PbAl2HfO6 (Imm2), -3% biaxial strain parallel to (010), zero out-of-plane strain | DFT-PBE | hole effective mass (harmonic mean over directions) 1.237 m₀ | half-trace of the in-plane stress tensor (compression negative) -14.29 GPa
Al2NP (P3m1) | DFT-HSE06 | calculated Eg^dir 0.192 eV
Mg2Pt3O8 (R-3m), +3% biaxial strain in the (10-10) plane | DFT-PBEsol | atomic volume 12 Å3/atom
tetragonal Mo5Si3 (I4/mcm) | DFT-PBE | atomic volume 14 Å3/atom; vs measured: volume 14.17 Å³/atom (diffraction)
LuAlTa2Se8 (Cm) | PET-MAD-S 1.6 (machine-learned potential) | minimum optical phonon frequency ω_min at the Γ point (imaginary modes negative) 40.03 cm-1
CuCo4Ni3 (P-4m2) | MACE-MPA-0 (machine-learned potential) | ΔEf 0.0 eV atom⁻¹
SrMg (Pm-3m) | DFT (LDA) | density of states within about 0.2 eV of the Fermi energy 0.762 states/eV per atom | avg. Fermi velocity vF 4.902 10⁵ m/s
Hf3TiO8 (P-4m2) | DFT-r2SCAN | a 3.521 angstrom | unit cell dimension c 10.33 angstrom | mass per unit volume 9.227 g/cm3 | mean nearest-neighbour distance 2.013 angstrom
MnCoPt2Ni4 (Pmm2) | PET-OMat-S (machine-learned potential) | minimum optical phonon frequency ω_min at the Γ point (imaginary modes negative) 95.49 cm-1
RbLiNb2O6 (R3) | MACE-MPA-0 (machine-learned potential) | C44 6.58 GPa | Hill-averaged Poisson ratio 0.315
wurtzite beryllium selenide (P63mc), (0001) plane strained biaxially by +3% | DFT-PBEsol | a 3.728 angstrom | unit cell dimension c 5.910 angstrom | mass per unit volume 4.109 g/cm3 | mean nearest-neighbour distance 2.235 angstrom | smallest first-neighbour distance of beryllium 2.235 angstrom | largest Be–ligand distance in the first coordination shell 2.269 angstrom; vs measured: unstrained BeSe (F-43m): density 4.32 g/cm³
Nb3CrN4 (Imm2) | DFT-PBEsol | a 2.889 angstrom | unit-cell edge length b 11.15 angstrom | unit cell dimension c 4.974 angstrom | mass per unit volume 8.015 g/cm3 | mean nearest-neighbour distance 2.139 angstrom | smallest first-neighbour distance of niobium 2.141 angstrom